First-principles data

Si3Ge5 [Amm2] | PBE | lattice parameter a: 3.988 Å | lattice parameter b: 7.970 Å | lattice parameter c: 11.28 Å | mass per unit volume: 4.144 g cm⁻³ | mean NN distance: 2.421 Å | average bond length from Si to its 4 closest atoms: 2.419 Å
orthorhombic auric oxide [Fdd2, #43] | PBE | lattice parameter a: 10.60 Å | lattice parameter b: 12.99 Å | lattice parameter c: 4.058 Å; vs lab value: a = 10.52, b = 12.827, c = 3.838 Å (diffraction, on the paper's own axes)
rhombohedral iron palladium [R-3m, #166], Ni_{Pd} defect, substituted fraction x = 1/16 | PBE | lattice parameter a: 2.703 Å | lattice parameter c: 13.02 Å | average distance from the impurity site to the 12 nearest atoms: 2.647 Å | atomic volume change ΔΩ/Ω_0: -1.090 %
monoclinic ordered Ge0.75Si0.25O2 [C2/m, #12] | r2SCAN | lattice parameter a: 8.684 Å | lattice parameter b: 5.643 Å | lattice parameter c: 4.363 Å
tetragonal calcium lanthanum sulfide [I-42d, #122], Y_{Ca} defect, substituted fraction x = 1/4 | r2SCAN | lattice parameter a: 8.648 Å | lattice parameter c: 8.740 Å | average distance from the impurity site to the 8 nearest atoms: 2.945 Å | atomic volume change ΔΩ/Ω_0: -0.883 %
orthorhombic silver selenide [Cmcm, #63] | LDA | lattice parameter a: 4.503 Å | lattice parameter b: 7.796 Å | lattice parameter c: 7.101 Å | mass per unit volume: 7.852 g cm⁻³ | mean NN distance: 2.516 Å | shortest interatomic distance: 2.482 Å; vs lab value: Ag2Se (α, orthorhombic, P212121): density = 8.25 g/cm³ (pycnometric)
CrB-type HfNi | PBE | lattice parameter a: 3.259 Å | lattice parameter b: 9.820 Å | lattice parameter c: 4.068 Å | mass per unit volume: 12.10 g cm⁻³ | mean NN distance: 2.641 Å | shortest interatomic distance: 2.618 Å; vs lab value: a = 3.202, b = 9.758, c = 4.095 Å (polycrystal, 295 K, X-ray diffraction, on the paper's own axes)
NbWMo2S8 [P3m1], Sb substituting for Mo (site 2 of 2), 1 in 6 | PBE+D3(BJ) | lattice parameter a: 3.232 Å | lattice parameter c: 23.94 Å | average distance from the impurity site to the 6 nearest atoms: 2.586 Å | atomic volume change ΔΩ/Ω_0: 2.547 %
orthorhombic ordered Cd0.5Zn0.5As2 [F222, #22], P_{As} defect, substituted fraction x = 1/16 | r2SCAN | lattice parameter a: 4.535 Å | lattice parameter b: 10.80 Å | lattice parameter c: 11.35 Å | average distance from the impurity site to the 4 nearest atoms: 2.438 Å | atomic volume change ΔΩ/Ω_0: -0.851 %
cubic LiPd2Cu [Fm-3m, #225] | PBE | lattice parameter a: 6.010 Å
monoclinic lanthana [C2/m, #12], Cl_{O} defect (12-fold site), (11-20)-oriented, in-plane biaxial strain of -4.5%, 1 of 15 sites doped | PBEsol | lattice parameter a: 6.459 Å | lattice parameter b: 4.210 Å | lattice parameter c: 5.764 Å | average distance from the impurity site to the 12 nearest atoms: 2.937 Å | atomic volume change ΔΩ/Ω_0: 2.684 %
monoclinic TaNbO5 [C2/m, #12] | PBE | lattice parameter a: 7.728 Å | lattice parameter b: 7.767 Å | lattice parameter c: 6.875 Å
Zn2SeS [P3m1] | r2SCAN | lattice parameter a: 3.903 Å | lattice parameter c: 12.82 Å
monoclinic Ga2Al2N2AsP [P2, #3] | r2SCAN | lattice parameter a: 4.983 Å | lattice parameter b: 4.986 Å | lattice parameter c: 5.018 Å
cubic perovskite BaRuO3 [Pm-3m] | PBE | lattice parameter a: 4.037 Å | mass per unit volume: 7.228 g cm⁻³ | mean NN distance: 2.186 Å | average bond length from Ru to its 6 closest atoms: 2.019 Å; vs lab value: a = 4.006 Å (powder X-ray diffraction)
MgO [Fm-3m] | PBE | lattice parameter a: 4.250 Å | mass per unit volume: 3.487 g cm⁻³ | mean NN distance: 2.125 Å | shortest interatomic distance: 2.125 Å; vs lab value: a = 4.216 Å, density = 3.584 g/cm³ (periclase, single crystal, 298 K)
β-ZrSi [Cmcm] | PBE | lattice parameter a: 3.777 Å | lattice parameter b: 9.960 Å | lattice parameter c: 3.768 Å | mass per unit volume: 5.592 g cm⁻³ | mean NN distance: 2.599 Å | average bond length from Zr to its 7 closest atoms: 2.798 Å; vs lab value: a = 3.764, b = 9.917, c = 3.748 Å (diffraction, on the paper's own axes); ZrSi (phase not stated): density = 5.654 g/cm³ (X-ray)
orthorhombic copper aluminum diselenide [Amm2, #38] | rev-vdW-DF2 | lattice parameter a: 3.544 Å | lattice parameter b: 3.532 Å | lattice parameter c: 12.99 Å
monoclinic CuGaW2O8 [P2, #3], N_{O} defect (site 3 of 4), 3.12% N doping | r2SCAN | lattice parameter a: 4.604 Å | lattice parameter b: 5.668 Å | lattice parameter c: 4.919 Å | average distance from the impurity site to the 3 nearest atoms: 1.920 Å | atomic volume change ΔΩ/Ω_0: 0.098 %
α-germanium nitride, S_{N} defect (site 3 of 4), substituted fraction x = 1/16 | r2SCAN | lattice parameter a: 8.323 Å | lattice parameter c: 6.025 Å | average distance from the impurity site to the 3 nearest atoms: 2.343 Å | atomic volume change ΔΩ/Ω_0: 2.918 %
trigonal MgCd2Zn3O6 [P3m1, #156], Al_{Zn} defect (site 3 of 3), 16.7% Al doping | PBE | lattice parameter a: 3.373 Å | lattice parameter c: 16.73 Å | average distance from the impurity site to the 4 nearest atoms: 1.916 Å | atomic volume change ΔΩ/Ω_0: -0.556 %
silicon-I, P_{Si} defect, substituted fraction x = 1/54 | PBE | lattice parameter a: 5.461 Å | average distance from the impurity site to the 4 nearest atoms: 2.368 Å | atomic volume change ΔΩ/Ω_0: -0.478 %
cubic antiperovskite Na3OCl, Br_{Cl} defect, substituted fraction x = 1/8 | r2SCAN | lattice parameter a: 4.475 Å | average distance from the impurity site to the 12 nearest atoms: 3.186 Å | atomic volume change ΔΩ/Ω_0: 0.593 %
trigonal silicon carbide [P3m1, #156], P_{Si} defect (site 3 of 5), substituted fraction x = 1/20 | r2SCAN | lattice parameter a: 3.075 Å | lattice parameter c: 12.55 Å | average distance from the impurity site to the 4 nearest atoms: 1.831 Å | atomic volume change ΔΩ/Ω_0: -0.522 %
orthorhombic ordered W0.5Mo0.5N [Pmm2, #25] | PBEsol | lattice parameter a: 2.846 Å | lattice parameter b: 2.851 Å | lattice parameter c: 4.941 Å
orthorhombic VNbO4 [Imm2, #44] | PBE | lattice parameter a: 3.999 Å | lattice parameter b: 6.218 Å | lattice parameter c: 8.727 Å | mass per unit volume: 3.181 g cm⁻³ | mean NN distance: 1.875 Å | shortest interatomic distance: 1.837 Å
cubic RuFeNiAl [F-43m, #216] | PBE | lattice parameter a: 5.881 Å
tetragonal LiZrSiP [P4/nmm, #129], Zn_{Li} defect, substituted fraction x = 1/8 | LDA | lattice parameter a: 3.543 Å | lattice parameter c: 9.559 Å | average distance from the impurity site to the 8 nearest atoms: 2.481 Å | atomic volume change ΔΩ/Ω_0: -0.056 %
hexagonal AgAl4 [P-6m2, #187], Pb_{Ag} defect, 25% Pb doping | PBEsol | lattice parameter a: 2.928 Å | lattice parameter c: 23.23 Å | average distance from the impurity site to the 12 nearest atoms: 3.335 Å | atomic volume change ΔΩ/Ω_0: 5.658 %
cubic BaTiO3 [Pm-3m] | r2SCAN | lattice parameter a: 3.994 Å | mass per unit volume: 6.077 g cm⁻³ | mean NN distance: 2.162 Å | average bond length from Ba to its 12 closest atoms: 2.824 Å; vs lab value: a = 4.009 Å (cubic, above 120 C), density = 6.02 g/cm³ (cubic)
rhombohedral Ta2Nb2C3 [R3m, #160] | PBEsol | lattice parameter a: 3.111 Å | lattice parameter c: 30.48 Å
cubic rubidium auride [Pm-3m, #221], Pt_{Au} defect, 25% Pt doping | PBEsol | lattice parameter a: 3.970 Å | average distance from the impurity site to the 8 nearest atoms: 3.438 Å | atomic volume change ΔΩ/Ω_0: -4.378 %